Calculated properties

When TaMnFe4 (P-6m2) is calculated with SevenNet-l3i5 (machine-learned potential), the G_VRH is 75.83 GPa, the Young's modulus E in the Hill approximation is 193.2 GPa, the elastic stiffness constant C11 is 249.4 GPa, the elastic stiffness constant C12 is 90.85 GPa, the elastic stiffness constant C13 is 84.63 GPa and the elastic stiffness constant C33 is 263.4 GPa. When CoCu (P-6m2) is calculated with EAM (force field), the G_VRH is 60.96 GPa, the Young's modulus E in the Hill approximation is 159.8 GPa, the elastic stiffness constant C11 is 236.1 GPa, the elastic stiffness constant C12 is 120.5 GPa, the elastic stiffness constant C13 is 71.90 GPa and the elastic stiffness constant C33 is 267.8 GPa. When ordered In0.75Ga0.25N (Pm-3m) is calculated with PET-OMAD-S (machine-learned potential), the G_VRH is 106.5 GPa, the Young's modulus E in the Hill approximation is 266.4 GPa, the elastic stiffness constant C11 is 281.2 GPa, the elastic stiffness constant C12 is 127.2 GPa, the elastic stiffness constant C44 is 132.3 GPa and the polycrystalline Poisson's ratio ν (Hill average) is 0.251. We ran DFT-PBEsol on AlCu2GaO4 (P-3m1) and found that its G_VRH is 70.61 GPa, its Young's modulus E in the Hill approximation is 186.6 GPa, its elastic stiffness constant C11 is 267.9 GPa, its elastic stiffness constant C12 is 82.55 GPa and its elastic stiffness constant C13 is 102.5 GPa. We ran SevenNet-l3i5 (machine-learned potential) on HfSn2TiO8 (C2/m) and found that its G_VRH is 89.87 GPa, its Young's modulus E in the Hill approximation is 232.8 GPa, its polycrystalline Poisson's ratio ν (Hill average) is 0.295, its isotropic aggregate VP is 6.787 km s⁻¹, its polycrystalline shear wave velocity is 3.657 km s⁻¹ and its θD from the mean sound velocity is 528.2 K. When rock-salt YN (Fm-3m) is calculated with SevenNet-l3i5 (machine-learned potential), the G_VRH is 106.0 GPa, the Young's modulus E in the Hill approximation is 258.9 GPa, the elastic stiffness constant C11 is 285.4 GPa, the elastic stiffness constant C12 is 90.14 GPa, the elastic stiffness constant C44 is 111.9 GPa and the polycrystalline Poisson's ratio ν (Hill average) is 0.222. When Al2B3As5 (R3m) is calculated with MACE-MPA-0 (machine-learned potential), the G_VRH is 34.60 GPa and the Young's modulus E in the Hill approximation is 90.03 GPa. We ran DFT (LDA) on beta-InSe and found that its G_VRH is 14.58 GPa, its Young's modulus E in the Hill approximation is 37.45 GPa, its elastic stiffness constant C11 is 70.80 GPa, its elastic stiffness constant C12 is 23.65 GPa and its elastic stiffness constant C13 is 13.10 GPa. When fluorite-type PtAl2 (Fm-3m) is calculated with PET-MAD-S 1.6 (machine-learned potential), the G_VRH is 33.26 GPa, the Young's modulus E in the Hill approximation is 91.74 GPa, the elastic stiffness constant C11 is 170.0 GPa, the elastic stiffness constant C12 is 104.6 GPa, the elastic stiffness constant C44 is 33.64 GPa and the polycrystalline Poisson's ratio ν (Hill average) is 0.379. When Bi2Pd (I4/mmm) is calculated with DFT-PBEsol, the G_VRH is 19.86 GPa, the Young's modulus E in the Hill approximation is 54.23 GPa, the elastic stiffness constant C11 is 107.5 GPa, the elastic stiffness constant C12 is 62.52 GPa, the elastic stiffness constant C13 is 49.32 GPa and the elastic stiffness constant C33 is 78.59 GPa. We ran PET-OMat-S (machine-learned potential) on ordered In0.4Ga0.6Sb (R3m) and found that its G_VRH is 21.37 GPa, its Young's modulus E in the Hill approximation is 54.38 GPa, its elastic stiffness constant C11 is 71.48 GPa, its elastic stiffness constant C12 is 26.18 GPa, its elastic stiffness constant C13 is 21.04 GPa and its elastic stiffness constant C33 is 78.48 GPa. We ran PET-OMat-S (machine-learned potential) on La3Ni2 (R-3) and found that its G_VRH is 6.78 GPa, its Young's modulus E in the Hill approximation is 19.33 GPa, its elastic stiffness constant C11 is 53.19 GPa, its elastic stiffness constant C12 is 38.77 GPa, its elastic stiffness constant C13 is 36.53 GPa and its elastic stiffness constant C33 is 56.77 GPa. We ran SevenNet-0+D3(BJ) (machine-learned potential) on CuGaS2 (Ama2) and found that its G_VRH is 22.56 GPa, its Young's modulus E in the Hill approximation is 61.37 GPa, its maximum zone-centre phonon frequency ω_max of the modelled cell is 381.3 1/cm, its energy difference ΔE with respect to the I-42d ordered configuration is 41.29 meV/atom, its polycrystalline Poisson's ratio ν (Hill average) is 0.360 and its isotropic aggregate VP is 4.818 km s⁻¹. When ScVIr6B (F-43m) is calculated with MACE-MPA-0 (machine-learned potential), the G_VRH is 137.8 GPa, the Young's modulus E in the Hill approximation is 357.3 GPa, the elastic stiffness constant C11 is 479.6 GPa, the elastic stiffness constant C12 is 197.8 GPa and the elastic stiffness constant C44 is 135.8 GPa. When MoTaCSi (R3m) is calculated with SevenNet-l3i5 (machine-learned potential), the G_VRH is 68.00 GPa, the Young's modulus E in the Hill approximation is 182.5 GPa, the elastic stiffness constant C11 is 253.7 GPa, the elastic stiffness constant C12 is 106.0 GPa, the elastic stiffness constant C13 is 193.5 GPa and the elastic stiffness constant C33 is 360.7 GPa. When hexagonal Li3Sb is calculated with PET-OMAD-S (machine-learned potential), the G_VRH is 23.10 GPa, the Young's modulus E in the Hill approximation is 54.62 GPa, the elastic stiffness constant C11 is 73.64 GPa, the elastic stiffness constant C12 is 15.41 GPa, the elastic stiffness constant C13 is 1.56 GPa and the elastic stiffness constant C33 is 74.22 GPa. We ran MACE-MPA-0 (machine-learned potential) on Y2AlGaO6 (R3) and found that its G_VRH is 67.46 GPa, its Young's modulus E in the Hill approximation is 178.0 GPa, its elastic stiffness constant C11 is 281.8 GPa, its elastic stiffness constant C12 is 132.4 GPa, its elastic stiffness constant C13 is 111.0 GPa and its elastic stiffness constant C33 is 220.7 GPa. We ran SevenNet-0 (machine-learned potential) on Rb2Co3S4 (Fmmm) and found that its G_VRH is 9.77 GPa, its Young's modulus E in the Hill approximation is 25.55 GPa, its polycrystalline Poisson's ratio ν (Hill average) is 0.307, its isotropic aggregate VP is 2.913 km s⁻¹, its polycrystalline shear wave velocity is 1.536 km s⁻¹ and its θD from the mean sound velocity is 184.7 K. We ran SevenNet-0+D3(BJ) (machine-learned potential) on BaInAs (P3m1) and found that its G_VRH is 8.21 GPa, its Young's modulus E in the Hill approximation is 22.84 GPa, its elastic stiffness constant C11 is 45.25 GPa, its elastic stiffness constant C12 is 28.80 GPa, its elastic stiffness constant C13 is 30.48 GPa and its elastic stiffness constant C33 is 43.86 GPa. Experimentally, Sb2Te3 (R-3m) has a shear modulus of 18 GPa (polycrystal, 300 K, resonant ultrasound) and a Young's modulus of 45 GPa (polycrystal, 300 K, resonant ultrasound). We ran DFT (LDA) on Sb2Te3 (R-3m) and found that its G_VRH is 28.04 GPa, its Young's modulus E in the Hill approximation is 70.04 GPa, its elastic stiffness constant C11 is 88.43 GPa, its elastic stiffness constant C12 is 23.30 GPa, its elastic stiffness constant C13 is 33.85 GPa and its elastic stiffness constant C33 is 61.81 GPa. We ran DFT-PBEsol on Ge5C3 (P-43m) and found that its G_VRH is 95.62 GPa, its Young's modulus E in the Hill approximation is 232.6 GPa, its elastic stiffness constant C11 is 232.4 GPa, its elastic stiffness constant C12 is 88.61 GPa and its elastic stiffness constant C44 is 115.7 GPa. When W3GeSi5 (Cm) is calculated with SevenNet-l3i5 (machine-learned potential), the G_VRH is 95.83 GPa, the Young's modulus E in the Hill approximation is 250.9 GPa, the polycrystalline Poisson's ratio ν (Hill average) is 0.309, the isotropic aggregate VP is 5.868 km s⁻¹, the polycrystalline shear wave velocity is 3.085 km s⁻¹ and the θD from the mean sound velocity is 426.1 K. We ran PBE+D3(BJ) on BiIr2NbS8 (Pmn2_1) and found that its G_VRH is 24.33 GPa, its Young's modulus E in the Hill approximation is 62.17 GPa and its polycrystalline Poisson's ratio ν (Hill average) is 0.278. When WSiC2 (R3m) is calculated with PET-OMAD-S (machine-learned potential), the G_VRH is 86.68 GPa, the Young's modulus E in the Hill approximation is 231.0 GPa, the elastic stiffness constant C11 is 359.9 GPa, the elastic stiffness constant C12 is 145.8 GPa, the elastic stiffness constant C13 is 153.1 GPa and the elastic stiffness constant C33 is 454.8 GPa. When InTe (Pm-3m) is calculated with PET-OMat-S (machine-learned potential), the G_VRH is 3.54 GPa, the Young's modulus E in the Hill approximation is 10.27 GPa, the total energy with respect to the NaCl-type structure is 218.8 meV/atom and the polycrystalline Poisson's ratio ν (Hill average) is 0.451. When Y2Lu5GaN8 (P4/mmm) is calculated with DFT-PBEsol, the G_VRH is 134.0 GPa, the Young's modulus E in the Hill approximation is 321.6 GPa, the elastic stiffness constant C11 is 360.9 GPa, the elastic stiffness constant C12 is 79.91 GPa, the elastic stiffness constant C13 is 90.83 GPa and the elastic stiffness constant C33 is 362.1 GPa. When ordered Ga0.8Al0.2As (I-4m2) is calculated with GFN1-xTB (tight binding), the G_VRH is 27.89 GPa, the Young's modulus E in the Hill approximation is 71.39 GPa, the polycrystalline Poisson's ratio ν (Hill average) is 0.280, the HV (empirical estimate) is 4.212 GPa, the isotropic aggregate VP is 4.360 km s⁻¹ and the polycrystalline shear wave velocity is 2.411 km s⁻¹. When AuLiZn2 (Fm-3m) is calculated with PET-OMAD-S (machine-learned potential), the G_VRH is 21.58 GPa, the Young's modulus E in the Hill approximation is 59.94 GPa, the elastic stiffness constant C11 is 92.60 GPa, the elastic stiffness constant C12 is 88.72 GPa, the elastic stiffness constant C44 is 62.91 GPa and the polycrystalline Poisson's ratio ν (Hill average) is 0.389. We ran PET-OMat-S (machine-learned potential) on MoSi3C4 (P3m1) and found that its G_VRH is 109.4 GPa, its Young's modulus E in the Hill approximation is 279.3 GPa, its elastic stiffness constant C11 is 378.4 GPa, its elastic stiffness constant C12 is 126.5 GPa, its elastic stiffness constant C13 is 102.2 GPa and its elastic stiffness constant C33 is 455.6 GPa. We ran MACE-MPA-0 (machine-learned potential) on La3PrO4Cl4 (I4mm) and found that its G_VRH is 30.24 GPa, its Young's modulus E in the Hill approximation is 79.38 GPa, its elastic stiffness constant C11 is 139.8 GPa, its elastic stiffness constant C12 is 43.01 GPa, its elastic stiffness constant C13 is 50.66 GPa and its elastic stiffness constant C33 is 82.87 GPa. When HgHfCO (P3m1) is calculated with MACE-MPA-0 (machine-learned potential), the G_VRH is 29.87 GPa, the Young's modulus E in the Hill approximation is 82.64 GPa, the elastic stiffness constant C11 is 170.5 GPa, the elastic stiffness constant C12 is 100.8 GPa, the elastic stiffness constant C13 is 87.10 GPa and the elastic stiffness constant C33 is 174.2 GPa. We ran PET-OMAD-S (machine-learned potential) on PbZnSeTe (R3m) and found that its G_VRH is 20.22 GPa, its Young's modulus E in the Hill approximation is 53.92 GPa, its elastic stiffness constant C11 is 76.44 GPa, its elastic stiffness constant C12 is 46.16 GPa, its elastic stiffness constant C13 is 37.54 GPa and its elastic stiffness constant C33 is 88.88 GPa.